DFT results

formula & symmetry & case & experimental value & method & remark & result \\
\hline
rock-salt nickel monoxide & - & - & density = 6.809 g/cm³ (bunsenite, X-ray), cohesive energy = 4.7237 eV per atom (cubic, 0 K) & r²SCAN & - & mass per unit volume 6.88 g cm⁻³; decomposition energy (negative if stable) -60 meV atom⁻¹; cohesive energy of the solid 4.91 eV/atom \\
Tl$_{4}$SnI$_{6}$ & No. 55 & - & - & HSE06 & - & computed energy gap 2.7 eV \\
Ruddlesden–Popper Sr$_{3}$Ti$_{2}$O$_{7}$ & No. 139 & gap: HSE06, wavelength: 589, thickness: 500 & - & r2SCAN with independent particles and HSE06's gap, where absorption reaches 1 per μm & by direct transitions alone, 0.35 eV above the indirect gap & photon energy at which the absorption coefficient reaches 1 μm⁻¹ 3.82 eV \\
vanadium(IV) oxide(M1) & No. 14 & - & - & r2SCAN+U+rVV10 & the magnetic order is undecided & largest atomic magnetic moment 0.82 μB; magnetization 0.40 T; FM stabilisation energy against the most favourable competing order 0.3 meV per magnetic atom \\
Y3BiTe2 & Immm & (103) surface & - & r²SCAN & - & specific surface energy 0.4 J/m² \\
Mg4O(AsO4)2 & P21/c & - & - & r²SCAN & - & formation energy from the elements -2.3 eV/atom \\
Zr$_{12}$Al$_{12}$C$_{4}$S & No. 216 & non-spin-polarized & - & r²SCAN & - & cell volume per atom 17 A^3/atom \\
TiCoSi & No. 62 & neutral Ti monovacancy (V$_{Ti}$) & - & r²SCAN & - & total magnetic moment change ΔM upon vacancy formation -3.79 μB \\
ordered In$_{0.5}$Al$_{0.5}$N & No. 26 & O interstitial defect (O$_{i}$) & - & the study of a defect (r2SCAN, against HSE06's band edges) & - & energy of formation of the defect with the Fermi energy at the gap centre, in the growth limit that favours it 3.66 eV; ΔE$_{f}$ of the interstitial (E$_{F}$ at mid-gap, μ of the pure element) 0.19 eV \\
V & Im-3m & (310) surface & V (bcc, Im-3m): mean surface energy = 2.5 J/m² & PBEsol & - & specific surface energy 2.8 J/m² \\
ordered ZnGeAs$_{0.5}$P$_{1.5}$ & No. 5 & - & - & HSE06 & - & formation energy from the elements -0.3 eV/atom \\
MnPd & No. 123 & - & - & OFR2 & - & net magnetic moment μ 0.0 μB per atom \\
MnNi6Zn & P4/mmm & (201) surface & - & r²SCAN & - & electron work function 4.8 eV \\
LiGe3SbTe5 & R3m & - & - & HSE06 & - & computed energy gap 1.0 eV \\
chalcopyrite MgSnSb$_{2}$ & - & - & - & r2SCAN+rVV10 & - & cell volume per atom 34 A^3/atom \\
ordered Mg$_{0.25}$Zn$_{0.75}$Te & No. 121 & - & Mg0.25Zn0.75Te (alloy, F-43m): band gap = 2.4 eV (UV-vis-NIR transmittance) & DD-RSH-CAM with spin-orbit coupling & - & computed energy gap 2.6 eV \\
ordered W$_{0.875}$Mo$_{0.125}$ & No. 166 & - & - & r²SCAN & - & incompressibility 314 GPa \\
cubic sodium tetraselenophosphate & No. 217 & - & - & r2SCAN+rVV10 & - & formation energy from the elements -0.9 eV/atom \\
(110)-oriented NbCo$_{4}$Ga$_{3}$ surface & No. 229 & - & - & r²SCAN & - & H adsorption energy (r2SCAN) -0.65 eV; *OH adsorption energy ΔE from r2SCAN -1.316 eV; r2SCAN adsorption energy of H relative to that of OH 0.67 eV \\
(081)-oriented Hf$_{3}$Nb$_{2}$B$_{6}$ surface & No. 65 & - & - & r²SCAN & - & specific surface energy 3.0 J/m² \\
(110)-oriented Zr$_{3}$Pt$_{4}$Sb$_{4}$ surface & No. 121 & - & - & r²SCAN & may be polar & specific surface energy 1.5 J/m² \\
Y$_{2}$NiGaSi$_{5}$ & No. 38 & - & - & r²SCAN & - & mass per unit volume 4.59 g cm⁻³; decomposition energy (negative if stable) 136 meV atom⁻¹; cohesive energy of the solid 4.84 eV/atom; electronic DOS g(E$_{F}$) 0.37 per eV per atom \\
Sr-åkermanite (distrontium magnesium disilicate) & No. 113 & - & formation enthalpy = -921.74 kcal/mol (298 K) & r2SCAN+rVV10 & - & formation energy from the elements -3.3 eV/atom \\
Ba2PbB6O12 & R-3 & - & - & r2SCAN+U, at the ground state's structure & - & estimated energy of the trivalent cerium 5d state below the bottom of the conduction band 0.80 eV \\
YRh$_{3}$ & No. 194 & - & - & r²SCAN & - & formation energy from the elements -0.6 eV/atom \\
Ti$_{2}$TaTl & No. 123 & - & - & r²SCAN & - & shear modulus μ 56 GPa; Young's modulus 144 GPa \\
(100)-oriented Co$_{4}$GeO$_{8}$ surface & No. 216 & non-spin-polarized & - & r²SCAN & - & specific surface energy 0.8 J/m² \\
CaSnGeO5 & P-1 & - & - & r²SCAN & - & net magnetic moment μ 0.0 μB per atom \\
AgIn$_{3}$P$_{2}$Te$_{2}$ & No. 115 & - & - & r²SCAN & - & shear modulus μ 21 GPa; Young's modulus 55 GPa \\
CaPt & Cmcm & neutral Ca vacancy & - & r²SCAN & - & total magnetic moment change ΔM upon vacancy formation 0.00 μB \\
(001)-oriented Fe$_{5}$Co$_{6}$Si surface & No. 71 & - & - & RPBE & - & ΔE_O (RPBE) -0.418 eV \\
Ti$_{2}$SiN & No. 194 & - & - & r²SCAN & - & net magnetic moment μ 0.0 μB per atom \\